- anatase-type zirconium oxide [I4₁/amd]: GGA-PBE cell volume per atom 15 Å^3/atom [measured: ZrO2 (P21/c): volume = 11.72 Å³/atom (diffraction)]
- CoMnThP₂ [I4/mmm]: r²SCAN ρ_calc 8.47 g/cm^3, energy relative to competing phases 121 meV/atom, cohesive energy (E_coh) 5.09 eV/atom, density of states at the Fermi level 0.25 per eV per atom
- Zn2NiAl3O8 [R3m]: r²SCAN+U formation energy from the elements -2.4 eV/atom
- Cr3P [I-4], no spin: GGA-PBE ρ_calc 6.70 g/cm^3, cohesive energy (E_coh) 4.31 eV/atom, density of states at the Fermi level 0.95 per eV per atom [measured: Cr3P (I-4): density = 6.51 g/cm³ (X-ray)]